DFT results

Calculations on FeB-type titanium monosilicide with MS2 yield a formation enthalpy of -0.70 eV atom⁻¹. In experiments on TiSi (Pnma), the formation enthalpy is -145 kJ/mol (direct reaction calorimetry).
With r2SCAN0, we obtain for monoclinic K4GeP4S12 (C2/c) (geometry from r2SCAN plus rVV10 nonlocal correlation) a calculated minimum direct band gap of 4.14 eV.
With r2SCAN+D4, we obtain for δ-caesium lead iodide (Pnma) a V/N of 45.6 Å3/atom. In the lab, it shows a volume of 44.51 Å³/atom (295 K, diffraction).
Calculations on InBr (Cmcm) with PBE yield a V/N of 34.2 Å3/atom. Measurements on it find a volume of 32.67 Å³/atom (diffraction).
With HSE06, we obtain for SiS2-type beryllium dibromide a calculated minimum direct band gap of 6.54 eV.
With PBE+D3, we obtain for orthorhombic YbCl2 (ytterbium dichloride) (Pbca) a V/N of 24.5 Å3/atom. When it is measured, the volume is 25.61 Å³/atom (diffraction).
With rVV10, we obtain for rhombohedral SrNa2GeS4 (R3c) a V/N of 23.5 Å3/atom. When it is measured, the volume is 23.15 Å³/atom (296 K, diffraction).
Calculations on Li2WO4 (R-3) with LAK yield a formation enthalpy of -2.51 eV atom⁻¹. Experimentally, it has a formation enthalpy of -1604 kJ/mol, or -2.375 eV/atom (trigonal).
With BLYP, we obtain for CrS (C2/c) an a-axis lattice constant of 4.024 Å, a b-axis lattice constant of 5.952 Å, a c of 6.147 Å and an angle between the a and c axes of 104.13 °.
With RPBE, we obtain for cubic HoN (holmium(III) nitride) (Fm-3m) (remark: 4f levels left out) a calculated minimum direct band gap of 0.60 eV. Experimentally, HoN (Fm-3m) has a smallest direct gap of 1.48 eV (film, optical spectroscopy).
Calculations on HgCr2S4 (Fd-3m) with rev-vdW-DF2 yield a μ_spin(Cr) of 2.70 μ_B. Measurements on it find an ordered moment of 2.71 μB (for Cr, 4.2 K).
With revTPSS, we obtain for B1 silver monobromide a V/N of 23.7 Å3/atom. Experimentally, it has a volume of 24.04 Å³/atom (diffraction).
Calculations on hexagonal YMnO3 (yttrium manganate) (P6_3cm) with rev-vdW-DF2 yield a formation enthalpy of -2.84 eV atom⁻¹.
Calculations on WOCl4 (I4) with r2SCAN+rVV10, corrected for spin-orbit coupling yield a formation enthalpy of -1.43 eV atom⁻¹. In the lab, it shows a formation enthalpy of -671.11 kJ/mol (single crystal, 298.15 K, solution calorimetry).
With revPBE, we obtain for orthorhombic NbCuK2S4 (Fddd) a formation enthalpy of -1.06 eV atom⁻¹.
Calculations on monoclinic SmPO4 (samarium(III) phosphate) (P2_1/c) with r2SCANh yield an a-axis lattice constant of 6.342 Å, a b-axis lattice constant of 6.886 Å, a c of 8.035 Å and an angle between the a and c axes of 126.11 °. Measurements on SmPO4 (P21/c) find b = 6.89 Å (powder X-ray diffraction, on the paper's own axes).